{"formula": "pyrite-type iridium ditelluride", "case": "(001) facet, film thickness 13.1 Å", "xc": "GGA-PBE", "density of states within about 0.2 eV of the Fermi level [states/eV per atom]": 0.454}
{"formula": "moncheite (platinum ditelluride)", "case": "(11-20) facet, film thickness 10.1 Å", "xc": "MACE-MPA-0 (machine-learned potential)", "surface energy [J/m2]": 0.66}
{"formula": "IrCu2Al3", "sg": "Cmmm", "case": "(100) surface, 8.4 Å film", "xc": "GGA-PBEsol", "work function [eV]": 4.68}
{"formula": "MnP-type iridium monosilicide", "sg": "Pnma", "case": "(100) facet, film thickness 5.6 Å", "xc": "DFT-LDA", "work function [eV]": 5.27, "experimental value": "IrSi (Pnma): work function 5.08 eV (photoemission in UHV)"}
{"formula": "MgCd2ZnTeSe3", "sg": "P1", "xc": "GGA-PBEsol", "bulk modulus [GPa]": 50}
{"formula": "RuFe2", "sg": "Fmmm", "case": "(100) facet, film thickness 5.7 Å", "xc": "GGA-PBE", "surface energy [J/m2]": 2.48}
{"formula": "MgZnSn2O6", "sg": "R3", "case": "neutral Zn vacancy (V_Zn), 40 atoms/cell", "xc": "GGA-PBEsol", "mean outward shift of the defect site's first shell of neighbours [Å]": 0.148, "largest shift of a host atom [Å]": 0.161}
{"formula": "LuPtIn", "sg": "P-62m", "xc": "LAK", "density of states within about 0.4 eV of the Fermi level [states/eV per atom]": 0.525}
{"formula": "cadmium chloride", "sg": "R-3m", "case": "2D sheet, 3 layers thick", "xc": "PBE+D3(BJ)", "cleavage energy [J/m2]": 0.20}
{"formula": "H4MgMnO4", "case": "2D sheet", "xc": "DFT-LDA", "remark": "not the ground state", "electron affinity [eV]": 0.46}
{"formula": "lead selenide", "sg": "Cmcm", "case": "2D sheet, layer number N = 1", "xc": "GGA-PBE", "electron affinity [eV]": 3.11, "experimental value": "PbSe (Fm-3m): electron affinity 4.2 eV"}
{"formula": "hexagonal molybdenum ditelluride", "case": "2D sheet, 3 layers thick", "xc": "GGA-PBE", "hole mass (harmonic mean over directions) [m_e]": 1.956}
{"formula": "4H-silicon carbide", "case": "(10-10) facet, H-terminated 10.7 Å slab", "xc": "GGA-PBEsol", "electron affinity [eV]": 2.51}
{"formula": "CaMgGe4O10", "sg": "P1", "xc": "GGA-PBEsol", "hole mass (harmonic mean over directions) [m_e]": 3.900, "energy of mixing from CaGe2O5 and MgGe2O5 in the P-1 structure [meV/atom]": 16.13}
{"formula": "epsilon-iron monosilicide", "sg": "P2_13", "case": "(001) facet, film thickness 20.0 Å", "xc": "r²SCAN+rVV10", "remark": "doubtful", "work function [eV]": 4.66}
{"formula": "WRe2S6", "case": "2D sheet", "xc": "PET-OMat-S (machine-learned potential)", "formation energy [eV/atom]": -0.52}
{"formula": "In2GaAlAs4", "sg": "P-42m", "case": "neutral Ga self-interstitial (Ga_i), 32 atoms/cell", "xc": "GGA-PBE", "largest shift of a host atom [Å]": 0.107}
{"formula": "ST12 germanium", "case": "(001) facet, H-terminated 7.2 Å slab", "xc": "HSE06 hybrid DFT", "electron affinity [eV]": 3.47}
{"formula": "WMoSi4", "sg": "C2/m", "xc": "r2SCAN meta-GGA", "remark": "doubtful: it includes the strain energy of another functional's geometry", "formation energy [eV/atom]": -0.38}
{"formula": "La2LuAlO6", "sg": "C2/m", "xc": "HSE06@PBE", "calculated band gap [eV]": 5.98}
{"formula": "potassium bromide", "sg": "Pm-3m", "case": "Te atom occupying a Br lattice site (Te_Br), 1 out of 16", "xc": "DFT-LDA", "remark": "doubtful: it includes the strain energy of another functional's geometry", "substitution energy [eV]": 3.72}
{"formula": "zinc blende ZnS", "sg": "F-43m", "case": "(110) facet, film thickness 5.7 Å", "xc": "PET-OMAD-S (machine-learned potential)", "surface energy [J/m2]": 0.54}
{"formula": "silica", "sg": "Ima2", "case": "neutral O vacancy (V_O) (site 3 of 3), 36 atoms/cell", "xc": "HSE06@PBE", "calculated widest gap near the Fermi level [eV]": 6.588, "calculated gap between filled and empty levels [eV]": 6.588, "experimental value": "undoped SiO2 (quartz, P3121): band gap 9.0 eV (approximate)"}
{"formula": "GeSi3", "sg": "R3m", "case": "In substituting for Si (next to 3 Ge and 1 Si), under +1.5% of biaxial strain in the (0001) plane ({111} on the underlying cubic axes), 1 in 21", "xc": "GGA-PBEsol", "calculated gap between filled and empty levels [eV]": 0.000}